Simulation summary

compound & space group & system & method & remark & result & experiment \\
\hline
Sr2IrZn & Amm2 & - & vdW-DF2 & - & E_f -0.56 eV per atom & - \\
Zr4TaAl & Amm2 & - & r²SCAN & - & E_f -0.11 eV per atom & - \\
SrLaNaSSe2 & Cmcm & same cell size and shape as SrLaAgSSe2 & HISS+SOC & - & calculated band gap Eg 2.63 eV & - \\
Sr4Mn4Sn3Ge & I4mm & - & PET-OMat-S (machine-learned potential) & not the ground state & E_f -0.26 eV per atom & - \\
Hf3S & R-3c & - & PBEsol & - & E_f -0.69 eV per atom & - \\
ScPt2Zn2Ga2 & R-3m & - & TM & - & density of states within about 0.2 eV of the Fermi energy 0.372 states/eV per atom & - \\
CeFe2Si2 & I4/mmm & - & PBEsol & - & lowest zone-center optical phonon frequency (negative if imaginary) 130.0 cm⁻¹ & - \\
In3AlAs3Sb & Pmm2 & - & PBEsol & without LO-TO splitting & ω_max(Γ) 331 cm⁻¹ & - \\
CdZn2Ga & P4/mmm & same cell size and shape as AuZn2Ga & r²SCAN & doubtful & mean Fermi velocity ⟨vF⟩ 13.99 10⁵ m/s & - \\
CoCu2In & P4/mmm & on the lattice of PdCu2In & PBEsol & - & density of states within about 0.2 eV of the Fermi energy 0.759 states/eV per atom; mean Fermi velocity ⟨vF⟩ 2.632 10⁵ m/s; spin polarization around the Fermi energy -44.25 %; maximum local spin moment 0.614 μ_B; Drude ħω_p (rms average over x, y and z) 3.957 eV; intraband plasma energy for polarisation parallel to the basal plane 4.485 eV & - \\
MgZnSn2As4 & Pc & same cell size and shape as MgZnGe2As4 & PBEsol & - & lowest zone-center optical phonon frequency (negative if imaginary) 18.85 cm⁻¹ & - \\
Ca4PCl5 & C2/m & - & LDA & - & volume 25.2 Å3/atom & - \\
1T-HfSe2 & - & uniaxial strain ∥ [0001]: +1% & TPSSh & - & calculated band gap Eg 1.03 eV & unstrained HfSe2 (P-3m1): band gap 1.0 eV (295 K, scanning tunnelling spectroscopy) \\
Sr2MgAlIn2 & Cm & - & r²SCAN+SOC & - & calculated band gap Eg 0.00 eV & - \\
SrCuO6I & P312 & - & r²SCAN & without LO-TO splitting & ω_max(Γ) 706 cm⁻¹ & - \\
Ti3Cu4 & I4/mmm & under biaxial strain of +1% in the (001) plane & PET-OMat-S (machine-learned potential) & - & E_strained − E_unstrained 1.825 meV/atom; average in-plane normal stress (+ tensile, − compressive) 2.046 GPa & - \\
HfPt4Se9Te & P3m1 & under biaxial strain of +2.4% in the (0001) plane & rVV10 & - & volume 23.5 Å3/atom & - \\
ZrS2 & Fd-3m & - & WC & doubtful: it includes the strain energy of another functional's geometry & E_f -1.70 eV per atom & ZrS2 (P-3m1): formation enthalpy -573 kJ/mol, or -1.98 eV/atom (powder, assessed value from the OECD NEA thermochemical review) \\
CrB-type NiB & - & applied [100]–[010] shear of +2.25% & rSCAN & - & density of states within about 0.2 eV of the Fermi energy 0.273 states/eV per atom; mean Fermi velocity ⟨vF⟩ 4.806 10⁵ m/s & - \\
Zr2TiAl & Fm-3m & - & PBEsol & - & total magnetic moment per atom 0.35 μB/atom & - \\
BaFeAsO6 & P312 & - & MACE-MPA-0 (machine-learned potential) & not the ground state & volume 14.5 Å3/atom & - \\
W3Li2 & I4/mmm & - & r²SCAN & doubtful: two programs disagree under PBEsol & unit-cell edge length c 16.52 Å & - \\
Ni4AgSb & C2/m & - & r²SCAN & - & density of states within about 0.2 eV of the Fermi energy 0.811 states/eV per atom & - \\
Cu3PSe4 & P-43m & - & r²SCAN+SOC & - & volume 20.5 Å3/atom & Cu3PSe4 (Pmn21): volume 20.45 Å³/atom (diffraction) \\
BFCl2 & Cmcm & at 1.5 GPa & HSE06+D3 & without LO-TO splitting & ω_max(Γ) 1278 cm⁻¹ & - \\
Re6AlGe & Pm-3 & - & r²SCAN & - & E_f 0.24 eV per atom & - \\
B2 CoGa & Pm-3m & at 9 GPa & r²SCAN & - & bulk elastic modulus 243 GPa & - \\
CaNi2AgZn2 & P-3m1 & - & PBEsol & - & volume 16.2 Å3/atom & - \\
In4NP2As & R3m & at 6 GPa & PET-MAD-S 1.6 (machine-learned potential) & - & lowest zone-center optical phonon frequency (negative if imaginary) 30.76 cm⁻¹ & - \\
NiAu2 & I4/mmm & - & BEEF-vdW & - & lowest zone-center optical phonon frequency (negative if imaginary) 80.27 cm⁻¹ & - \\
Sr2AsBr & R-3m & - & PET-OMAD-S (machine-learned potential) & - & elastic stiffness coefficient c44 17.28 GPa; ν (Hill average) 0.240; longitudinal wave velocity of the polycrystalline aggregate 3.485 km s⁻¹; polycrystalline transverse sound velocity 2.039 km s⁻¹; elastic-constant Debye temperature TD 212.2 K & - \\
BaSr5Mg2Ag4 & I4/mmm & - & r²SCAN & - & E_f -0.16 eV per atom & - \\